Calculations on ZrI4 (P2/c) (at 6 GPa) with PBE+D3(BJ) yield a volume of 31.6 Å^3/atom.

With PBE, we obtain for cubic MoTiBa$_{2}$O$_{6}$ (Fm$\bar{3}$m, no. 225) a volume of 13.3 Å^3/atom.

Calculations on tetragonal NiCo$_{2}$Fe (P4/mmm, no. 123) (under uniaxial strain of -1% in the [100] direction) with LDA yield a volume of 10.1 Å^3/atom.

Calculations on TaNbRu5Co (Immm) (+3% uniaxial strain along [100]) with PBE yield a volume of 14.6 Å^3/atom.

With MS2, we obtain for greenockite (cadmium sulfide) a volume of 25.4 Å^3/atom. Measurements on CdS (P63mc) find a volume of 25.12 Å³/atom (diffraction).

With SevenNet-0 (machine-learned potential), we obtain for trigonal HfPbCSn (P3m1, no. 156) a volume of 22.5 Å^3/atom.

Calculations on tetragonal SnCuO$_{2}$ (P4mm, no. 99) with rev-vdW-DF2 yield a volume of 15.5 Å^3/atom.

With MACE-MPA-0 (machine-learned potential), we obtain for Heusler ZnNi$_{2}$Ge a volume of 12.4 Å^3/atom.

With PBEsol, we obtain for Ba2HfNbO6 (P4/mmm) a volume of 14.0 Å^3/atom.

Calculations on rhombohedral PtCdH$_{6}$ (R$\bar{3}$, no. 148) with PBE yield a volume of 9.6 Å^3/atom.

With PBEsol, we obtain for tetragonal TaHfPb$_{2}$O$_{6}$ (P4/mmm, no. 123) ((001) plane strained biaxially by +1%) a volume of 13.7 Å^3/atom.

With Tersoff (force field), we obtain for SiGe (Pmm2) a volume of 21.3 Å^3/atom.

With PBEsol, we obtain for LiNbO3-type lithium tantalate ((0001) plane strained biaxially by +2.25%) a volume of 10.9 Å^3/atom. Experiment gives unstrained LiTaO3 (R3c) a volume of 10.57 Å³/atom (293 K, diffraction).

Calculations on orthorhombic In$_{12}$CuAg$_{2}$Au (Pmm2, no. 25) (under 2 GPa pressure) with r2SCAN yield a volume of 23.6 Å^3/atom.

Calculations on tetragonal lithium lanthanum tungstate (I$\bar{4}$, no. 82) ((001) plane strained biaxially by -3%) with PET-OMAD-S (machine-learned potential) yield a volume of 13.0 Å^3/atom.

Calculations on orthorhombic B$_{5}$N$_{2}$P$_{3}$ (Imm2, no. 44) with PBEsol yield a volume of 9.1 Å^3/atom.

Calculations on TiMoN (I41md) (-2.4% uniaxial strain along [100]) with PBEsol yield a volume of 11.8 Å^3/atom.

With r2SCAN, we obtain for tetragonal ZrHf$_{3}$O$_{8}$ (P$\bar{4}$2m, no. 111) a volume of 11.1 Å^3/atom.

With PBEsol, we obtain for Heusler Pd$_{2}$MnGe ((001) plane strained biaxially by +3%) a volume of 14.4 Å^3/atom.

With PET-OMat-S (machine-learned potential), we obtain for monoclinic Al$_{6}$N$_{5}$P (Cm, no. 8) a volume of 11.9 Å^3/atom.

Calculations on rock-salt MgSe (Fm-3m) with r2SCAN yield a volume of 20.5 Å^3/atom.

With PBEsol, we obtain for tetragonal NbTaMgO$_{6}$ (P$\bar{4}$2$_{1}$m, no. 113) ((100) plane strained biaxially by -1.5%) a volume of 11.2 Å^3/atom.

With rSCAN, we obtain for trigonal GeSi$_{2}$ (P$\bar{3}$m1, no. 164) (under uniaxial strain of +2.4% in the [1$\bar{1}$00] direction) a volume of 21.3 Å^3/atom.

With PBE, we obtain for monoclinic Nb$_{2}$SnNiO$_{8}$ (C2/m, no. 12) a volume of 14.0 Å^3/atom.

Calculations on tetragonal VRuLa$_{2}$O$_{6}$ (P4/mmm, no. 123) with SevenNet-l3i5 (machine-learned potential) yield a volume of 12.6 Å^3/atom.

Calculations on orthorhombic NiFeZnO$_{4}$ (Imma, no. 74) with CHGNet 0.3.0 (machine-learned potential) yield a volume of 10.7 Å^3/atom.

Calculations on hexagonal NbTaC$_{2}$ (P$\bar{6}$, no. 174) (under uniaxial strain of +1.5% in the [0001] direction) with PET-OMat-S (machine-learned potential) yield a volume of 12.4 Å^3/atom.

Calculations on orthorhombic AlInAs$_{2}$ (Pmn2$_{1}$, no. 31) with PBE yield a volume of 26.6 Å^3/atom.

Calculations on rhombohedral InSc$_{4}$N$_{5}$ (R$\bar{3}$m, no. 166) with r2SCAN yield a volume of 11.7 Å^3/atom.

With PET-MAD-S 1.6 (machine-learned potential), we obtain for rhombohedral AuPd (R$\bar{3}$m, no. 166) ((10$\bar{1}$0) plane strained biaxially by +2.4%) a volume of 16.6 Å^3/atom.

With GFN1-xTB (tight binding), we obtain for TiO2(B) (C2/m) (-3% uniaxial strain along [010]) a volume of 10.5 Å^3/atom. In experiments on unstrained TiO2 (P42/mnm), the volume is 10.41 Å³/atom (diffraction).

With LDA, we obtain for ScBi (Fm-3m) a volume of 25.4 Å^3/atom.